Calculated properties

Formula	Symmetry	System	Theory	Remark	Result	observed
AuVS2	R-3m	-	DFT-r2SCAN	-	E_f -0.74 eV/atom	-
orthorhombic beryllium silicon nitride	-	-	DFT-HSE06	-	average volume per atom 8.3 Å³ per atom	volume 8.36 Å³/atom (diffraction)
RhLi7	No. 225	-	PBEsol+SOC	-	calculated band-gap energy 0.00 eV	-
Nb2TaSiGe5	No. 5	biaxial ε_∥ = -1.2%, (001) plane	HSE03+SOC	doubtful	density of states N(E) averaged over approximately E_F ± 0.2 eV 0.330 states/eV per atom	-
AuGaSe2	No. 115	-	DFT-r2SCAN	-	mass density 7.164 g/cm^3; avg. NN distance r_NN 2.489 Å; a 4.001 Å; lattice parameter c 6.148 Å; mean distance between the gold site and the 4 closest atoms 2.595 Å	-
AgLiAl2Te4	I-4	-	DFT-HSE06	-	calculated band-gap energy 2.74 eV	-
CdSiN2	No. 122	+2.4% equibiaxial strain in (001), other strain components zero	DFT-HSE06	-	calculated minimum vertical band gap 3.350 eV; E_strain 17.25 meV atom⁻¹; average of the two in-plane principal stresses (tension taken as positive) 9.484 GPa	-
FeSi-type cobalt monogermanide	-	biaxial ε_∥ = -2.4%, (001) plane	DFT-PBEsol	-	average volume per atom 11.7 Å³ per atom	-
Rb2HgSnSe4	I-42m	on the lattice of K2HgSnSe4	HLE16	-	direction-averaged hole mass m_h (harmonic mean) 1.132 m0	-
CoAu4Ni2Cu	P4mm	-	PET-OMat-S (machine-learned potential)	-	average volume per atom 14.5 Å³ per atom	-
HfTi3Sn2	No. 164	P-3m1 ordering, 43% unlike pairs	optB88-vdW	doubtful: it includes the strain energy of another functional's geometry	total-energy difference E − E(ordered P-6m2) -6.056 meV atom⁻¹	-
Ga6PAs5	Cm	-1% biaxial strain in the (010) plane	PET-OMat-S (machine-learned potential)	-	E_strain 1.891 meV atom⁻¹; average of the two in-plane principal stresses (tension taken as positive) -1.347 GPa	-
NbVO5	No. 9	+3% strain applied along the [010] axis	DFT-r2SCAN	-	distance from O to its farthest first-shell neighbor 2.169 Å; average strain perpendicular to the loading direction -0.761 %	-
KReF6	No. 225	+3% strain applied along the [110] axis	PET-OMat-S (machine-learned potential)	-	average volume per atom 24.0 Å³ per atom	-
B2 lead(II) telluride	-	-	BEEF-vdW	-	average volume per atom 33.0 Å³ per atom	PbTe (Fm-3m): volume 33.73 Å³/atom (diffraction)
Y5CoPd4	No. 123	fixed Y5CoAg4 cell	DFT-PBEsol	-	calculated band-gap energy 0.00 eV	-